Relaxed structures from a DFT study of P on O's site in Ga2O3 (R-3c)

They can include metastable forms and reference structures, such as a clean host or a free molecule. Learned potentials proposed many of the starting structures, and made any amorphous part.

A periodic cell (Ga32O47P, charge +7), relaxed in r2SCAN with forces of up to 0.24 eV/Å left:
80
Lattice="-4.9855 -8.6352 0 -9.971 0 0 -4.9855 -2.8784 -8.9624" pbc="T T T"
Ga -14.715 -8.53 -8.791
Ga -9.95 -8.568 -8.658
Ga -7.485 -4.26 -8.566
O -9 -10.038 -7.997
O -11.653 -2.899 -8.012
O -11.701 -8.733 -7.892
O -11.573 -5.615 -7.851
O -6.787 -2.66 -7.86
O -14.024 -9.945 -7.793
O -14.175 -6.957 -7.833
O -9.179 -7.008 -7.797
O -6.454 -5.689 -7.823
O -9.231 -4.416 -7.812
O -14.053 -4.26 -7.846
Ga -12.43 -7.183 -7.078
Ga -9.967 -2.779 -7.122
Ga -5.037 -2.689 -7.143
Ga -7.52 -6.993 -6.909
Ga -12.464 -4.099 -6.764
Ga -12.48 -9.993 -6.454
Ga -14.98 -5.691 -6.418
Ga -9.959 -5.672 -6.423
O -8.264 -8.651 -5.765
O -15.997 -7.162 -5.671
O -5.698 -4.064 -5.678
O -10.709 -10.145 -5.633
O -16.049 -10.047 -5.619
O -13.2 -8.383 -5.625
O -10.995 -7.072 -5.642
O -13.207 -5.567 -5.621
O -10.863 -4.137 -5.618
O -8.584 -2.775 -5.629
O -13.153 -2.672 -5.58
O -8.251 -5.849 -5.548
P -7.56 -9.852 -5.021
Ga -10.063 -8.515 -4.862
Ga -14.928 -8.525 -4.85
Ga -7.474 -4.209 -4.847
Ga -12.412 -4.311 -4.311
Ga -12.458 -7.161 -4.177
Ga -5.015 -2.885 -4.245
Ga -7.494 -7.009 -4.072
Ga -9.912 -2.847 -4.139
O -3.79 -1.384 -3.789
O -6.786 -8.806 -3.749
O -6.733 -2.961 -3.467
O -9.273 -1.185 -3.47
O -11.382 -8.584 -3.412
O -14.233 -7.261 -3.438
O -9.235 -7.329 -3.381
O -6.654 -5.514 -3.404
O -8.972 -4.301 -3.417
O -4.006 -4.194 -3.255
O -11.596 -2.929 -3.275
O -11.713 -5.659 -3.222
Ga -7.473 -1.377 -2.831
Ga -9.931 -5.695 -2.566
Ga -4.955 -5.707 -2.516
Ga -2.431 -1.43 -2.302
Ga -7.418 -4.279 -1.998
Ga -14.835 -8.593 -1.939
Ga -10.011 -8.456 -1.849
Ga -12.427 -4.332 -1.684
O -5.801 -1.486 -1.355
O -13.086 -8.746 -1.325
O -5.75 -7.076 -1.285
O -8.273 -2.723 -1.276
O -8.402 -5.754 -1.206
O -8.258 -8.731 -1.149
O -5.719 -4.402 -1.088
O -10.88 -1.321 -1.089
O -10.77 -6.962 -0.955
O -13.42 -5.745 -1.042
O -10.671 -4.415 -1.031
O -3.158 -2.705 -1.038
Ga -7.392 -7.181 -0.361
Ga -12.545 -7.282 -0.257
Ga -9.938 -2.801 -0.3
Ga -4.91 -2.849 -0.319
Ga -7.347 -1.485 -0.221

A periodic cell (Ga32O47P, charge +6, atomic moments summing to 0.6 μB), relaxed in r2SCAN with forces of up to 0.16 eV/Å left:
80
Lattice="-4.9855 -8.6352 0 -9.971 0 0 -4.9855 -2.8784 -8.9624" pbc="T T T"
Ga -14.928 -8.625 -8.654
Ga -7.492 -4.284 -8.653
Ga -9.999 -8.618 -8.64
O -16.7 -8.761 -7.89
O -8.915 -10.108 -7.781
O -13.97 -10.036 -7.814
O -11.7 -8.793 -7.818
O -14.206 -6.982 -7.814
O -9.253 -7.022 -7.84
O -6.439 -5.694 -7.838
O -9.275 -4.478 -7.803
O -6.78 -2.73 -7.821
O -11.795 -5.545 -7.699
O -13.849 -4.242 -7.589
O -11.762 -3.089 -7.586
Ga -5.104 -2.795 -7.05
Ga -12.497 -7.312 -7.025
Ga -7.465 -7.149 -7.032
Ga -9.866 -2.843 -7.021
P -12.399 -4.398 -6.679
Ga -17.377 -9.888 -6.501
Ga -12.475 -10.065 -6.394
Ga -15.046 -5.769 -6.394
Ga -9.872 -5.848 -6.388
O -13.189 -5.572 -5.683
O -11.028 -4.389 -5.679
O -15.754 -10.267 -5.614
O -10.672 -10.235 -5.592
O -13.228 -8.455 -5.584
O -8.237 -8.469 -5.624
O -15.956 -7.205 -5.616
O -11.007 -7.18 -5.624
O -8.185 -5.879 -5.604
O -5.654 -4.119 -5.601
O -8.52 -2.886 -5.58
Ga -14.985 -8.608 -4.779
Ga -9.945 -8.623 -4.796
Ga -7.486 -4.318 -4.775
Ga -12.47 -4.349 -4.276
Ga -7.482 -7.175 -4.152
Ga -12.433 -7.262 -4.116
Ga -9.941 -2.804 -4.105
Ga -5.109 -2.85 -4.068
O -11.425 -8.668 -3.397
O -6.492 -8.613 -3.358
O -9.23 -7.33 -3.368
O -14.199 -7.239 -3.416
O -6.74 -5.585 -3.356
O -9.066 -4.329 -3.413
O -6.817 -3.021 -3.379
O -4.176 -1.344 -3.435
O -9.238 -1.223 -3.394
O -4.066 -4.223 -3.26
O -11.66 -2.982 -3.287
O -11.759 -5.709 -3.218
Ga -7.504 -1.412 -2.736
Ga -9.956 -5.773 -2.522
Ga -5.034 -5.747 -2.514
Ga -2.492 -1.389 -2.518
Ga -15 -8.587 -1.96
Ga -9.95 -8.616 -1.959
Ga -7.506 -4.322 -1.941
Ga -12.474 -4.291 -1.71
O -13.208 -8.659 -1.213
O -8.335 -2.723 -1.202
O -5.938 -1.474 -1.196
O -8.238 -8.768 -1.114
O -5.738 -7.034 -1.095
O -13.533 -5.69 -1.073
O -8.487 -5.74 -1.108
O -10.735 -4.501 -1.087
O -3.201 -2.692 -1.076
O -10.898 -1.395 -1.051
O -10.736 -7.127 -1.045
O -5.81 -4.379 -1.041
Ga -12.502 -7.086 -0.415
Ga -10.032 -2.934 -0.364
Ga -7.492 -7.183 -0.319
Ga -4.924 -2.855 -0.349
Ga -7.51 -1.393 -0.163

A periodic cell (Ga32O47P, charge +2, atomic moments summing to 0.7 μB), relaxed in r2SCAN:
80
Lattice="-4.9855 -8.6352 0 -9.971 0 0 -4.9855 -2.8784 -8.9624" pbc="T T T"
Ga -14.939 -8.633 -8.68
Ga -9.965 -8.55 -8.715
Ga -12.392 -4.355 -8.718
Ga -7.502 -4.336 -8.701
O -8.918 -9.958 -7.954
O -14.15 -4.546 -7.966
O -13.976 -10.081 -7.868
O -16.662 -8.752 -7.852
O -11.694 -8.751 -7.897
O -14.182 -7.075 -7.871
O -6.491 -5.763 -7.908
O -9.204 -4.442 -7.85
Ga -4.911 -2.868 -7.874
O -6.752 -2.733 -7.935
O -9.196 -7.04 -7.845
O -11.454 -5.764 -7.849
O -11.722 -2.761 -7.85
Ga -12.446 -7.196 -7.039
Ga -7.462 -7.189 -7.038
Ga -9.967 -2.883 -7.028
Ga -17.407 -10.056 -6.479
Ga -12.518 -10.051 -6.506
Ga -14.954 -5.798 -6.518
Ga -9.955 -5.759 -6.411
O -5.847 -4.266 -5.659
O -15.686 -10.201 -5.63
O -10.834 -10.11 -5.588
O -13.209 -8.478 -5.64
O -8.254 -8.546 -5.611
O -15.941 -7.185 -5.635
O -10.955 -7.19 -5.61
O -8.221 -5.9 -5.606
O -13.237 -5.833 -5.636
O -10.701 -4.178 -5.615
O -8.428 -2.87 -5.62
P -4.927 -2.869 -5.631
Ga -14.942 -8.617 -4.839
Ga -12.419 -4.317 -4.768
Ga -9.967 -8.58 -4.728
Ga -7.528 -4.326 -4.737
Ga -12.448 -7.183 -4.209
Ga -7.46 -7.177 -4.208
Ga -9.966 -2.855 -4.215
O -6.47 -8.609 -3.397
O -14.181 -7.328 -3.401
O -9.194 -7.297 -3.376
O -11.68 -5.616 -3.394
O -8.987 -4.291 -3.378
O -11.719 -2.973 -3.391
Ga -4.908 -2.87 -3.394
O -9.204 -1.292 -3.394
O -11.479 -8.611 -3.338
O -6.708 -5.62 -3.347
O -3.933 -4.411 -3.294
O -6.746 -3.004 -3.309
O -4.183 -1.195 -3.276
Ga -9.953 -5.741 -2.572
Ga -4.978 -5.822 -2.526
Ga -7.5 -1.405 -2.538
Ga -2.422 -1.382 -2.521
Ga -14.932 -8.63 -2.049
Ga -9.952 -8.59 -1.908
Ga -12.429 -4.334 -1.936
Ga -7.478 -4.324 -1.932
O -10.703 -4.454 -1.161
O -5.708 -4.409 -1.16
O -8.21 -2.746 -1.157
O -3.273 -2.745 -1.183
O -13.245 -8.751 -1.095
O -8.212 -8.753 -1.126
O -5.71 -7.095 -1.12
O -10.707 -7.045 -1.125
O -13.424 -5.746 -1.141
O -8.459 -5.75 -1.143
O -10.915 -1.411 -1.13
O -5.933 -1.447 -1.147
Ga -9.947 -2.908 -0.373
Ga -12.429 -7.158 -0.344
Ga -7.48 -7.173 -0.349
Ga -4.961 -2.865 -0.238

A periodic cell (Ga32O47P, charge +5), relaxed in r2SCAN with forces of up to 0.19 eV/Å left:
80
Lattice="-4.9855 -8.6352 0 -9.971 0 0 -4.9855 -2.8784 -8.9624" pbc="T T T"
Ga -9.972 -5.798 -8.961
Ga -14.932 -8.654 -8.682
Ga -12.406 -4.37 -8.709
Ga -7.539 -4.343 -8.669
Ga -9.912 -8.644 -8.627
Ga -4.991 -2.904 -8.46
O -13.982 -10.109 -7.874
O -8.947 -10.115 -7.852
O -11.683 -8.757 -7.941
O -16.687 -8.741 -7.907
O -14.174 -7.058 -7.911
O -6.496 -5.754 -7.935
O -14.154 -4.482 -7.932
O -11.721 -2.785 -7.853
O -6.756 -2.764 -7.918
O -9.219 -7.105 -7.786
O -11.493 -5.766 -7.806
O -9.219 -4.473 -7.782
Ga -12.465 -7.236 -7.041
Ga -7.446 -7.163 -7.044
Ga -9.99 -2.889 -7.014
Ga -17.395 -9.977 -6.583
Ga -12.513 -10.099 -6.535
Ga -14.928 -5.736 -6.542
Ga -10.007 -5.773 -6.281
O -5.893 -4.164 -5.754
O -15.753 -10.222 -5.65
O -10.753 -10.185 -5.722
O -13.204 -8.514 -5.675
O -15.934 -7.148 -5.669
O -8.228 -8.573 -5.618
O -10.966 -7.247 -5.59
O -8.242 -5.939 -5.597
O -13.249 -5.831 -5.62
O -10.781 -4.187 -5.557
O -8.46 -2.893 -5.622
P -5.189 -2.894 -5.13
Ga -14.954 -8.622 -4.943
Ga -7.572 -4.378 -4.791
Ga -9.924 -8.639 -4.749
Ga -12.451 -4.422 -4.638
Ga -12.428 -7.249 -4.222
Ga -7.443 -7.192 -4.217
Ga -9.984 -2.885 -4.216
O -6.323 -2.908 -3.746
O -9.154 -1.334 -3.453
O -11.448 -8.673 -3.363
O -6.428 -8.619 -3.44
O -14.16 -7.348 -3.431
O -9.173 -7.342 -3.384
O -8.917 -4.296 -3.368
O -11.716 -3.001 -3.364
O -11.684 -5.681 -3.344
O -6.684 -5.615 -3.339
O -3.94 -4.386 -3.295
O -4.15 -1.304 -3.327
Ga -9.937 -5.785 -2.577
Ga -4.933 -5.847 -2.557
Ga -7.456 -1.465 -2.629
Ga -2.39 -1.368 -2.583
Ga -4.825 -2.89 -2.529
Ga -14.88 -8.666 -2.198
Ga -9.913 -8.604 -1.955
Ga -12.393 -4.397 -1.888
Ga -7.503 -4.449 -1.898
O -5.691 -4.298 -1.276
O -8.132 -2.766 -1.254
O -10.663 -4.479 -1.174
O -3.342 -2.823 -1.165
O -5.843 -1.568 -1.246
O -13.261 -8.787 -1.077
O -8.185 -8.827 -1.145
O -5.658 -7.203 -1.051
O -10.696 -7.093 -1.139
O -13.464 -5.787 -1.103
O -8.464 -5.828 -1.14
O -10.835 -1.379 -1.1
Ga -12.403 -7.203 -0.37
Ga -9.915 -2.934 -0.383
Ga -7.491 -7.232 -0.336

A periodic cell (Ga76O113P, charge +5), relaxed in r2SCAN with forces of up to 0.12 eV/Å left:
190
Lattice="7.4783 10.0743 4.4812 12.4638 -1.4392 -4.4812 -4.9855 11.5135 -4.4812" pbc="T T T"
Ga 7.44 10.092 -8.323
O 5.645 10.182 -7.894
O 8.284 8.525 -7.818
O 8.467 11.563 -7.838
Ga 10.045 11.649 -6.56
Ga 7.48 7.202 -6.494
Ga 4.892 11.525 -6.522
O 6.534 8.798 -5.739
O 6.677 11.424 -5.73
O 9.208 4.467 -5.616
O 6.501 5.804 -5.595
O 11.459 5.768 -5.605
O 4.189 7.029 -5.625
O 9.168 7.138 -5.592
O 1.737 8.767 -5.599
O 11.656 8.768 -5.59
O 3.998 10.08 -5.607
O 1.728 11.388 -5.607
O 11.673 11.388 -5.605
O 9.202 13.03 -5.597
O 4.221 13.072 -5.616
O 6.499 14.372 -5.617
O 11.479 14.382 -5.624
O 9.216 15.685 -5.619
P 7.212 10.078 -5.103
Ga 7.468 4.329 -4.786
Ga 12.458 4.332 -4.796
Ga 0.001 8.628 -4.79
Ga 4.833 8.564 -4.801
Ga 2.491 12.959 -4.789
Ga 12.476 12.955 -4.777
Ga 9.953 17.259 -4.797
Ga 7.498 13.002 -4.745
Ga 10.016 8.518 -4.631
Ga 12.435 1.519 -4.17
Ga 9.973 5.7 -4.19
Ga 4.989 5.752 -4.193
Ga -2.436 10.051 -4.165
Ga 2.454 10.102 -4.203
Ga 12.456 10.068 -4.192
Ga 4.984 14.386 -4.206
Ga 9.997 14.415 -4.202
Ga 12.391 18.651 -4.188
O 6.125 10.088 -3.753
O 8.412 -0.012 -3.396
O 10.692 1.3 -3.391
O 8.224 3.002 -3.375
O 13.234 3.028 -3.367
O 5.975 4.34 -3.355
O 10.958 4.285 -3.378
O 8.244 5.6 -3.364
O 13.218 5.615 -3.381
O 3.257 5.654 -3.366
O 0.75 7.338 -3.376
O 5.724 7.384 -3.374
O -1.505 8.617 -3.358
O 13.424 8.624 -3.379
O 10.679 9.937 -3.406
O 0.73 9.956 -3.367
O 3.261 11.635 -3.371
O 13.202 11.637 -3.367
O 6.005 12.95 -3.389
O 0.975 12.954 -3.365
O 10.995 13.001 -3.371
O 3.259 14.234 -3.356
O -1.736 14.318 -3.41
O 8.262 14.274 -3.366
O 13.249 14.265 -3.363
O 5.749 15.938 -3.364
O 10.744 15.975 -3.392
O 15.73 15.971 -3.373
O 8.457 17.264 -3.377
O 13.457 17.264 -3.379
O 10.687 18.576 -3.371
O 10.732 7.265 -3.319
O 8.5 8.546 -3.288
O 3.511 8.686 -3.348
O -1.782 11.66 -3.297
O 8.333 11.689 -3.312
Ga 14.967 2.943 -2.553
Ga 2.456 7.192 -2.552
Ga 7.638 10.083 -2.577
Ga 14.941 11.505 -2.551
Ga 4.965 11.603 -2.551
Ga 10.09 11.577 -2.56
Ga 4.996 2.896 -2.538
Ga 9.955 2.867 -2.547
Ga 7.461 7.108 -2.547
Ga -2.482 7.178 -2.546
Ga 12.495 7.165 -2.54
Ga -0.004 11.522 -2.533
Ga 2.501 15.794 -2.52
Ga 7.476 15.842 -2.546
Ga 12.469 15.822 -2.548
Ga 9.93 20.139 -2.544
Ga 4.983 0.013 -1.954
Ga 7.486 4.301 -1.952
Ga 12.449 4.308 -1.957
Ga -0.015 8.65 -1.954
Ga 14.923 8.639 -1.973
Ga 2.485 12.95 -1.955
Ga 17.432 12.954 -1.952
Ga 9.94 17.257 -1.977
Ga 2.509 4.339 -1.95
Ga 4.904 8.548 -1.891
Ga 10.005 8.531 -1.865
Ga 7.554 13.023 -1.936
Ga 12.493 12.971 -1.943
Ga 4.99 17.245 -1.94
Ga 0.014 17.257 -1.943
O 6.73 8.719 -1.327
O 6.625 11.412 -1.288
O 1.739 8.513 -1.16
O 16.673 8.481 -1.18
O 9.093 10.13 -1.198
O 4.287 10.22 -1.2
O 16.458 11.506 -1.158
O 4.23 1.568 -1.123
O 1.484 2.9 -1.149
O 6.495 2.885 -1.124
O -0.766 4.164 -1.133
O 4.236 4.19 -1.12
O 9.214 4.175 -1.126
O 1.726 5.893 -1.132
O 6.716 5.931 -1.121
O 11.712 5.877 -1.126
O 16.713 5.896 -1.142
O 3.985 7.158 -1.111
O 8.959 7.163 -1.054
O 13.975 7.188 -1.14
O 11.716 8.503 -1.117
O 14.191 10.207 -1.139
O 1.497 11.512 -1.137
O 11.464 11.493 -1.135
O 4.268 12.804 -1.122
O 9.257 12.816 -1.083
O 14.204 12.828 -1.123
O 1.744 14.509 -1.12
O 6.729 14.514 -1.119
O 11.726 14.522 -1.12
O 4.009 15.819 -1.103
O 8.985 15.825 -1.138
O 1.74 17.132 -1.134
O 6.722 17.138 -1.125
O 4.245 18.848 -1.134
O 6.471 20.175 -1.109
Ga 2.51 1.503 -0.359
Ga 4.982 5.74 -0.28
Ga 9.997 5.714 -0.282
Ga 2.477 10.075 -0.328
Ga 12.472 10.067 -0.296
Ga 17.37 10.065 -0.345
Ga 5.001 14.397 -0.291
Ga 9.991 14.424 -0.293
Ga 2.519 18.652 -0.325
Ga 7.456 10.068 -0.085
Ga 5.019 2.895 0.283
Ga 2.474 7.193 0.278
Ga 12.465 7.183 0.288
Ga 4.924 11.525 0.301
Ga 14.925 11.53 0.281
Ga 10.006 11.572 0.312
Ga 2.513 15.812 0.301
Ga 7.486 15.841 0.282
Ga 7.528 7.1 0.351
O 5.758 4.469 1.116
O 3.501 5.792 1.121
O 10.733 7.045 1.116
O 5.781 7.135 1.103
O 8.223 8.739 1.141
O 3.234 8.776 1.057
O 13.182 8.769 1.121
O 5.936 10.087 1.127
O 10.881 10.075 1.115
O 3.216 11.373 1.078
O 8.24 11.393 1.137
O 13.187 11.384 1.107
O 5.784 13.019 1.108
O 10.743 13.11 1.134
O 3.493 14.367 1.113
O 8.479 14.417 1.106
O 5.754 15.675 1.125
O 8.482 5.704 1.151
Ga 4.917 8.63 1.929
Ga 10.003 8.589 1.947
Ga 7.508 13.017 1.933
Ga 7.483 10.074 2.459
O 6.59 8.714 3.493
O 9.117 9.982 3.483
O 6.751 11.514 3.506

A periodic cell (Ga32O47P, charge +6, atomic moments summing to 0.7 μB), relaxed in r2SCAN with forces of up to 0.19 eV/Å left:
80
Lattice="-4.9855 -8.6352 0 -9.971 0 0 -4.9855 -2.8784 -8.9624" pbc="T T T"
Ga -9.968 -5.795 -8.937
Ga -14.923 -8.649 -8.685
Ga -12.411 -4.366 -8.669
Ga -7.528 -4.346 -8.687
Ga -9.918 -8.645 -8.649
Ga -4.993 -2.9 -8.433
O -13.981 -10.119 -7.892
O -8.934 -10.105 -7.872
O -11.679 -8.763 -7.937
O -16.685 -8.728 -7.929
O -14.165 -7.057 -7.909
O -6.486 -5.74 -7.913
O -14.154 -4.471 -7.903
O -11.711 -2.782 -7.85
O -6.764 -2.762 -7.925
O -9.217 -7.114 -7.794
O -11.486 -5.767 -7.796
O -9.202 -4.474 -7.785
Ga -7.44 -7.159 -7.054
Ga -12.462 -7.243 -7.041
Ga -9.978 -2.896 -7.018
Ga -12.517 -10.095 -6.567
Ga -17.357 -9.957 -6.609
Ga -14.91 -5.747 -6.536
Ga -10.008 -5.785 -6.291
O -15.732 -10.225 -5.655
O -10.715 -10.195 -5.713
O -13.191 -8.529 -5.674
O -15.926 -7.15 -5.667
O -5.855 -4.142 -5.691
O -8.213 -8.579 -5.631
O -10.964 -7.25 -5.584
O -8.25 -5.969 -5.605
O -13.231 -5.839 -5.619
O -10.751 -4.194 -5.553
O -8.43 -2.898 -5.617
P -5.384 -2.861 -4.962
Ga -14.942 -8.625 -4.94
Ga -9.903 -8.615 -4.761
Ga -7.624 -4.426 -4.797
Ga -12.392 -4.465 -4.627
Ga -12.43 -7.273 -4.22
Ga -7.43 -7.209 -4.22
Ga -9.967 -2.871 -4.211
O -6.383 -2.879 -3.693
O -11.436 -8.683 -3.355
O -6.434 -8.633 -3.445
O -9.168 -7.365 -3.381
O -14.165 -7.348 -3.435
O -6.698 -5.604 -3.354
O -8.923 -4.298 -3.362
O -4.007 -4.322 -3.417
O -11.703 -3.024 -3.361
O -4.152 -1.408 -3.445
O -9.162 -1.322 -3.438
O -11.695 -5.694 -3.326
Ga -9.932 -5.791 -2.573
Ga -4.931 -5.823 -2.603
Ga -7.498 -1.401 -2.551
Ga -2.399 -1.389 -2.614
Ga -4.825 -2.887 -2.456
Ga -14.909 -8.65 -2.188
Ga -9.933 -8.589 -1.954
Ga -12.366 -4.385 -1.884
Ga -7.515 -4.439 -1.89
O -5.693 -4.285 -1.289
O -5.82 -1.564 -1.251
O -8.197 -8.85 -1.193
O -13.475 -5.762 -1.152
O -10.647 -4.473 -1.169
O -8.127 -2.755 -1.23
O -3.33 -2.835 -1.172
O -13.259 -8.784 -1.079
O -5.665 -7.19 -1.06
O -10.702 -7.082 -1.142
O -8.463 -5.833 -1.147
O -10.84 -1.377 -1.088
Ga -12.416 -7.186 -0.388
Ga -7.494 -7.245 -0.363
Ga -9.912 -2.926 -0.373

A periodic cell (Ga76O113P, charge +6, atomic moments summing to 0.7 μB), relaxed in r2SCAN:
190
Lattice="7.4783 10.0743 4.4812 12.4638 -1.4392 -4.4812 -4.9855 11.5135 -4.4812" pbc="T T T"
Ga 7.445 10.089 -8.299
O 5.651 10.182 -7.87
O 8.292 8.528 -7.788
O 8.47 11.561 -7.823
Ga 10.072 11.675 -6.575
Ga 7.498 7.174 -6.493
Ga 4.872 11.53 -6.541
O 6.558 8.813 -5.68
O 6.714 11.411 -5.708
O 9.206 4.466 -5.611
O 6.497 5.804 -5.586
O 11.46 5.769 -5.592
O 4.17 6.999 -5.633
O 9.179 7.129 -5.589
O 1.749 8.765 -5.592
O 11.67 8.763 -5.585
O 4.029 10.075 -5.589
O 1.742 11.385 -5.602
O 11.674 11.387 -5.597
O 9.207 13.037 -5.606
O 4.234 13.064 -5.603
O 6.501 14.37 -5.605
O 11.481 14.382 -5.628
O 9.213 15.682 -5.613
P 7.002 10.099 -4.963
Ga 7.467 4.325 -4.784
Ga 12.461 4.329 -4.792
Ga 4.758 8.51 -4.794
Ga 0.005 8.628 -4.788
Ga 2.495 12.963 -4.781
Ga 12.477 12.959 -4.774
Ga 9.959 17.257 -4.8
Ga 7.519 13.029 -4.735
Ga 10.064 8.476 -4.622
Ga 12.441 1.516 -4.164
Ga 4.981 5.731 -4.187
Ga 9.971 5.683 -4.182
Ga -2.431 10.052 -4.157
Ga 2.448 10.114 -4.189
Ga 12.466 10.068 -4.186
Ga 4.987 14.39 -4.199
Ga 10.007 14.415 -4.207
Ga 12.393 18.652 -4.18
O 6.048 10.116 -3.687
O 8.408 -0.019 -3.391
O 10.699 1.293 -3.371
O 8.226 3.002 -3.368
O 13.233 3.028 -3.362
O 5.977 4.335 -3.352
O 10.959 4.28 -3.369
O 3.251 5.65 -3.367
O 8.239 5.606 -3.365
O 13.218 5.613 -3.373
O 0.75 7.334 -3.374
O 5.704 7.395 -3.379
O -1.501 8.617 -3.353
O 8.434 8.598 -3.399
O 13.423 8.62 -3.37
O 10.686 9.912 -3.39
O 0.73 9.957 -3.363
O 3.259 11.642 -3.36
O 8.34 11.6 -3.419
O 13.201 11.639 -3.362
O 6.012 12.943 -3.372
O 0.975 12.958 -3.36
O 10.991 12.995 -3.377
O -1.731 14.331 -3.42
O 8.266 14.251 -3.354
O 13.246 14.264 -3.361
O 5.748 15.94 -3.363
O 10.743 15.973 -3.396
O 15.734 15.97 -3.37
O 8.454 17.257 -3.377
O 13.463 17.276 -3.351
O 10.69 18.574 -3.363
O 10.716 7.256 -3.291
O 3.495 8.69 -3.333
O -1.778 11.664 -3.293
O 3.264 14.235 -3.349
Ga 14.968 2.953 -2.558
Ga 7.459 7.122 -2.569
Ga 10.089 11.568 -2.582
Ga 12.469 15.816 -2.551
Ga 4.992 2.893 -2.538
Ga 9.954 2.869 -2.54
Ga -2.473 7.176 -2.542
Ga 2.45 7.183 -2.545
Ga 12.503 7.161 -2.526
Ga 7.648 10.086 -2.514
Ga -0.002 11.521 -2.531
Ga 14.936 11.515 -2.537
Ga 4.935 11.639 -2.502
Ga 2.507 15.803 -2.522
Ga 7.468 15.842 -2.542
Ga 9.923 20.13 -2.541
Ga 2.508 4.338 -1.952
Ga 12.448 4.309 -1.954
Ga -0.006 8.641 -1.956
Ga 14.923 8.64 -1.957
Ga 9.923 17.246 -1.989
Ga 4.989 0.01 -1.946
Ga 7.483 4.307 -1.947
Ga 10.037 8.542 -1.855
Ga 4.891 8.553 -1.876
Ga 2.469 12.962 -1.944
Ga 7.528 13.037 -1.923
Ga 12.489 12.962 -1.939
Ga 17.433 12.955 -1.94
Ga 4.992 17.25 -1.94
Ga 0.019 17.256 -1.946
O 6.728 8.728 -1.332
O 6.653 11.406 -1.301
O 1.741 8.511 -1.153
O 16.677 8.477 -1.166
O 9.095 10.112 -1.193
O 4.293 10.231 -1.184
O 4.234 1.567 -1.123
O 1.486 2.899 -1.144
O 6.5 2.885 -1.12
O -0.766 4.161 -1.124
O 4.239 4.19 -1.127
O 9.213 4.176 -1.124
O 1.726 5.889 -1.13
O 6.714 5.944 -1.131
O 11.711 5.878 -1.123
O 16.721 5.894 -1.136
O 3.983 7.157 -1.109
O 8.947 7.185 -1.092
O 13.981 7.186 -1.13
O 11.734 8.502 -1.107
O 14.192 10.21 -1.127
O 1.498 11.514 -1.129
O 11.457 11.484 -1.138
O 16.46 11.508 -1.146
O 4.258 12.812 -1.096
O 9.243 12.788 -1.122
O 14.202 12.826 -1.118
O 1.742 14.519 -1.117
O 6.713 14.521 -1.114
O 11.722 14.511 -1.121
O 4.005 15.827 -1.104
O 8.977 15.812 -1.143
O 1.743 17.138 -1.133
O 6.724 17.141 -1.126
O 4.248 18.852 -1.128
O 6.475 20.175 -1.104
Ga 2.514 1.504 -0.363
Ga 4.983 5.74 -0.283
Ga 9.991 5.721 -0.29
Ga 2.473 10.073 -0.315
Ga 12.475 10.071 -0.284
Ga 17.373 10.063 -0.345
Ga 4.991 14.41 -0.275
Ga 9.983 14.409 -0.304
Ga 2.526 18.653 -0.32
Ga 7.451 10.064 -0.052
Ga 5.025 2.899 0.28
Ga 7.524 7.103 0.342
Ga 2.473 7.195 0.283
Ga 12.465 7.182 0.297
Ga 4.91 11.529 0.341
Ga 14.925 11.53 0.289
Ga 10.008 11.563 0.307
Ga 2.51 15.814 0.303
Ga 7.485 15.839 0.285
O 5.765 4.475 1.11
O 8.485 5.711 1.135
O 3.505 5.797 1.121
O 10.724 7.049 1.108
O 5.782 7.14 1.099
O 8.217 8.734 1.149
O 3.236 8.778 1.065
O 13.181 8.766 1.133
O 5.934 10.089 1.142
O 10.88 10.072 1.116
O 3.206 11.375 1.098
O 8.244 11.388 1.143
O 13.188 11.382 1.113
O 5.785 13.019 1.115
O 10.738 13.106 1.121
O 3.492 14.372 1.121
O 8.477 14.405 1.097
O 5.755 15.674 1.132
Ga 4.915 8.625 1.936
Ga 7.507 13.013 1.942
Ga 10.002 8.591 1.955
Ga 7.485 10.072 2.481
O 6.596 8.717 3.514
O 9.122 9.98 3.49
O 6.753 11.519 3.513
